Computed values

| Crystal | Symmetry | Case | Theory | Remark | Result | lab value |
|---|---|---|---|---|---|---|
| monoclinic Ni8Pt4Co | C2/m, #12 | - | r²SCAN | - | electronic density of states near the Fermi level (within about 0.4 eV) 1.076 states/eV per atom; spin polarization near E_F -68.56 %; max. atomic spin moment m_s 2.036 μB | - |
| monoclinic Sb4SSe5 | C2/m, #12 | -1.2% biaxial strain in the (001) plane | r²SCAN | - | volume per atom 28.7 Å3/atom | - |
| tetragonal Ni5Fe | P4/mmm, #123 | - | HSEsol | - | electronic density of states near the Fermi level (within about 0.2 eV) 0.431 states/eV per atom; spin polarization near E_F -53.51 %; max. atomic spin moment m_s 3.147 μB | - |
| Mg2C3 | Pnnm | at 6 GPa | r2SCAN+rVV10 | - | direction-averaged hole mass m_h (harmonic mean) 1.175 m_e; median optical transition energy 5.184 eV | - |
| NiAs-type SnPt | P63/mmc, #194 | +1.5% biaxial strain in the (11-20) plane | BEEF-vdW | - | volume per atom 21.6 Å3/atom | unstrained SnPt (P63/mmc): volume 19.81 Å³/atom (diffraction) |
| Pb3Cu2Zn2P4 | P-3m1 | - | AM05 | - | electronic density of states near the Fermi level (within about 0.4 eV) 0.221 states/eV per atom | - |
| Ir2PtAl3 | P4/mmm | - | HSE12 | - | computed energy gap 0.00 eV | - |
| cubic PdPtFe6 | Fm-3m, #225 | +1.5% uniaxial strain along [001] | PBEsol | - | electronic density of states near the Fermi level (within about 0.2 eV) 1.096 states/eV per atom; spin polarization near E_F -58.61 %; max. atomic spin moment m_s 2.633 μB; E_MAE (easy axis > 0) -0.027 meV/atom; magneto-crystalline anisotropy energy (MAE) per volume (positive values favour an easy axis) -0.348 MJ/m³; element-resolved orbital moment for the most magnetic element 0.072 μB | - |
| cubic GaNi2S4 | Fd-3m, #227 | - | MACE-MPA-0 (machine-learned potential) | - | longitudinal sound speed in the polycrystalline material 5.516 km s⁻¹; aggregate shear-wave velocity V_S 2.805 km s⁻¹; Θ_D (elastic) 364.1 K | - |
| orthorhombic RuNb11 | Immm, #71 | - | GFN1-xTB (tight binding) | - | volume per atom 18.4 Å3/atom | - |
| 2H-niobium diselenide | - | +1% uniaxial strain along [11-20] | rVV10 | - | electronic density of states near the Fermi level (within about 0.2 eV) 1.018 states/eV per atom; E_strained − E_unstrained 0.757 meV/atom; uniaxial normal stress (compression negative) 1.067 GPa | - |
| triclinic BiIn2Au8 | P-1, #2 | -0.8% biaxial strain in the (100) plane | MACE-MPA-0 (machine-learned potential) | doubtful | E_strained − E_unstrained 0.325 meV/atom; mean biaxial stress (tension positive) -0.304 GPa | - |
| B1 thallium chloride | - | -2% biaxial strain in the (110) plane | GAM | - | computed energy gap 2.52 eV | unstrained TlCl (Pm-3m): band gap 3.2 eV (single crystal, luminescence excitation spectra) |
| tetragonal ZnPb4Se2Te3 | I4mm, #107 | - | HSE06 | - | crystallographic density D_x 7.710 g cm⁻³; mean nearest-neighbour (NN) spacing 2.912 Å; length of lattice vector a 4.454 Å; c-axis length 31.16 Å; average of the 6 shortest interatomic distances from the Zn site 3.009 Å | - |
| Ti2Pb3 | Fdd2 | on the lattice of Ti2In3 | PBEsol | - | electronic density of states near the Fermi level (within about 0.2 eV) 0.965 states/eV per atom | - |
| orthorhombic Nb5As | Cmmm, #65 | - | PET-OMat-S (machine-learned potential) | without LO-TO splitting | highest-frequency Γ mode without LO–TO splitting 246 1/cm | - |
| MnCr2SiSe6 | R3 | +1% biaxial strain in the (0001) plane | PBEsol | - | electronic density of states near the Fermi level (within about 0.2 eV) 0.395 states/eV per atom; spin polarization near E_F 53.34 %; max. atomic spin moment m_s 3.527 μB; E_strained − E_unstrained 1.529 meV/atom; mean biaxial stress (tension positive) 1.258 GPa | - |
| cubic SnAu4Sr | F-43m, #216 | - | LDA | doubtful: it includes the strain energy of another functional's geometry | E_form -0.44 eV atom⁻¹ | - |
| Ba2Bi2O5 | P21/c | at 3 GPa | r²SCAN | - | volume per atom 17.8 Å3/atom | - |
| hexagonal BiAu | P63/mmc, #194 | - | r²SCAN | - | incompressibility 86 GPa | - |
| triclinic TiTaNbHfC4 | P-1, #2 | -2.4% biaxial strain in the (100) plane | HSE12 | - | computed energy gap 0.00 eV | - |
| Cs2CaSnO4 | P1 | - | r²SCAN | - | total energy with respect to the P2/m-ordered phase -0.319 meV/atom | - |
| orthorhombic zinc metasilicate (ZnSiO3) | Ibam, #72 | +1% uniaxial strain along [001] | r²SCAN | without LO-TO splitting | highest-frequency Γ mode without LO–TO splitting 1109 1/cm | - |
| orthorhombic copper manganese tin sulfide (Cu2MnSnS4) | Fmm2, #42 | - | HSE06 | - | magnetic moment 0.00 μB/atom | Cu2MnSnS4 (I-42m): saturation moment per atom 0.5875 μB (in a saturating field, 1.4 K, vibrating-sample magnetometry) |